Simulation summary

Crystal & Symmetry & System & Method & Remark & Result & observed \\
\hline
C15 NbCr2 & - & - & DFT-PBE & - & volume 13.9 Å³ per atom & volume = 14.13 Å³/atom (diffraction) \\
TaNb3AsP3 & Pmm2 & +1.5% uniaxial strain along [100] & DFT-PBEsol & doubtful & density of electronic states g(E) within roughly 0.2 eV on either side of the Fermi level 0.117 states/eV per atom & - \\
tetragonal Sb2RuCoO6 & #99 & - & rev-vdW-DF2 & - & density 6.453 g cm⁻³; average nearest-neighbor distance ⟨d_NN⟩ 1.989 angstrom; lattice parameter a 3.747 angstrom; lattice constant c 9.153 angstrom; ⟨d⟩ from the Ru site to its 6 NNs 2.024 angstrom & - \\
alpha-Sr3P2O8 & - & -1% uniaxial strain along [11-20] & DFT-PBEsol & - & volume 12.6 Å³ per atom & unstrained Sr3P2O8 (R-3m): volume = 12.69 Å³/atom (diffraction) \\